Compound	Space group	System	expt.	Method	Remark	Result
P63/mmc Pm(0001) on Pnnm CaBr2(110)	-	-	-	r²SCAN+rVV10 with HSE06 band edges	this method failed a lab check: a barrier's change between two metals on one substrate; 4f levels left out	n-type Schottky barrier 1.58 eV; p-type Schottky barrier 4.30 eV
SnF3(110) on top of YNiBi(110), lattice match 2	-	-	-	r²SCAN+rVV10 with HSE06 band edges	-	band offset VBM(film) − VBM(substrate) -2.69 eV; band offset CBM(film) − CBM(substrate) 1.06 eV
Pt(100) on top of ZnO(10-10)	-	-	-	r²SCAN+rVV10	-	closest atomic contact across the interface 2.08 Å; interface dipole barrier 0.662 eV
Ibam SiS2(110) on I41/a SrMoO4(001), fit 2	-	-	-	r²SCAN+rVV10	-	W_sep 0.298 J m-2; closest atomic contact across the interface 3.11 Å; interface dipole barrier -0.486 eV
hafnium germanate	I4_1/a, no. 88	-	-	DFT-r2SCAN	-	magnetic moment 0.00 μ_B/atom
Fddd TiSi2(111) on P41212 Ti5Si4(001)	-	-	-	r²SCAN+rVV10	-	W_sep 3.15 J m-2; closest atomic contact across the interface 2.25 Å; work function difference (film minus the substrate) 0.572 eV
Sc8CN3	R-3m	-	-	DFT-r2SCAN	-	magnetic moment 0.00 μ_B/atom
Al(111) on top of CuAl2(101), lattice match 4	-	-	-	r²SCAN+rVV10	-	W_sep 2.05 J m-2; closest atomic contact across the interface 2.49 Å; work function difference (film minus the substrate) -0.621 eV
Ca3PN(100) on top of Na2HgO2(001), lattice match 2	-	-	-	r²SCAN+rVV10 with HSE06 band edges	-	band offset VBM(film) − VBM(substrate) 2.55 eV; band offset CBM(film) − CBM(substrate) 1.38 eV
TiSi2 on CdZnTe2(110)	-	-	-	r²SCAN with HSE06 band edges	this method failed a lab check: a barrier's change between two contacts on one III–V crystal; this method failed a lab check: a barrier's change between two nitrides or other such compounds on Si or Ge	n-type Schottky barrier 0.651 eV; p-type Schottky barrier 0.826 eV
Y3Si5/Si(111) interface, with Hf segregated at the interface	-	-	-	DFT-r2SCAN	-	interface energy E_int -0.0689 J m-2
I4/mmm TaNi2(110) on P63/mmc Ru(10-10)	-	-	-	r²SCAN+rVV10	-	W_sep 5.85 J m-2; closest atomic contact across the interface 2.54 Å; work function difference (film minus the substrate) 0.0178 eV
ZrPtGe(101) on top of Ba3SiO5(112)	-	-	-	r²SCAN+rVV10	this method failed a lab check: work of separation	W_sep 1.15 J m-2
monoclinic Al2O3(100) on top of AlInAs2(001) [zincblende (100)]	-	-	-	r²SCAN+rVV10 with HSE06 band edges	-	band offset VBM(film) − VBM(substrate) -3.47 eV; band offset CBM(film) − CBM(substrate) 1.77 eV
I4/mmm Ba2ZrS4(001) on P-1 Mg2V2O7(010)	-	-	-	r²SCAN+rVV10 with HSE06 band edges	-	band offset VBM(film) − VBM(substrate) 2.69 eV; band offset CBM(film) − CBM(substrate) -0.170 eV
SrZn2P2(0001) on top of BaAl2O4(0001)	-	-	-	r²SCAN+rVV10 with HSE06 band edges	-	band offset VBM(film) − VBM(substrate) 3.16 eV; band offset CBM(film) − CBM(substrate) -1.03 eV
Fm-3m SnTe(110) on I-42d CuInS2(110)	-	-	-	r²SCAN+rVV10 with HSE06 band edges	-	band offset VBM(film) − VBM(substrate) 0.942 eV; band offset CBM(film) − CBM(substrate) 0.00777 eV
BAs(110) on top of CaF2(111)	-	-	-	r²SCAN+rVV10 with HSE06 band edges	-	band offset VBM(film) − VBM(substrate) 6.17 eV; band offset CBM(film) − CBM(substrate) -1.57 eV
TiS3(001) on top of TiCoSb(110)	-	-	-	r²SCAN+rVV10	-	W_sep 1.31 J m-2; closest atomic contact across the interface 2.17 Å; interface dipole barrier 1.10 eV
PtSi/AlAs(110) interface	-	-	-	DFT-r2SCAN	-	interface energy E_int 0.754 J m-2
Pd(100) on top of orthorhombic BaTiO3(100)	-	-	-	r²SCAN+rVV10	-	closest atomic contact across the interface 2.12 Å; interface dipole barrier 0.513 eV
Bi(0001)/Sc2Si2O7(111) interface	-	-	-	r²SCAN+rVV10 with HSE06 band edges	-	n-type Schottky barrier 2.46 eV
Nb(110) on top of CuGaS2(103), lattice match 4	-	-	-	r²SCAN+rVV10	-	closest atomic contact across the interface 2.39 Å; interface dipole barrier -0.921 eV
YTaN2	Pnma	(010) surface	-	DFT-r2SCAN	-	workfunction 3.48 eV
CdCu2In2Se5	C222_1, no. 20	-	-	DFT-r2SCAN	-	bulk elastic modulus 59 GPa
P-4m2 InGaP2(001) [zincblende (100)] on F-43m ZnS(110)	-	-	-	r²SCAN+rVV10	-	W_sep 0.565 J m-2; closest atomic contact across the interface 2.26 Å; interface dipole barrier -0.628 eV
I41/amd In2S3(001) on Fm-3m NaCl(100)	-	-	-	r²SCAN+rVV10 with HSE06 band edges	-	band offset VBM(film) − VBM(substrate) 1.77 eV; band offset CBM(film) − CBM(substrate) -2.98 eV
Pd(001)/LaAlO3(11−20) interface	-	-	-	r²SCAN+rVV10	this method failed a lab check: a work of adhesion's change between two substrates	W_sep 1.37 J m-2; work of adhesion (lesser of the work of separation and twice the metal surface energy) 1.37 J m-2; contact angle θ 110 degrees
FeB-type TiSi	Pnma	-	Young's modulus 264 GPa (polycrystal, nanoindentation at 50 mN)	DFT-r2SCAN	-	shear modulus μ 106 GPa; modulus of elasticity 259 GPa
ScGa	Cmcm	-	-	DFT-r2SCAN	-	E_form -0.68 eV per atom
vertical SnO/WSi2N4 heterostructure of monolayers	-	-	-	r²SCAN+rVV10 with HSE06 band edges	this method failed a lab check: barrier for holes	band offset VBM(bottom layer) − VBM(top layer) 0.367 eV
vertical BiOCl/antimonene heterostructure of monolayers	-	-	-	r²SCAN+rVV10	-	E_bind 11.0 meV/Å^2; separation between the two sheets 3.58 Å; interfacial dipole step ΔV -0.0133 eV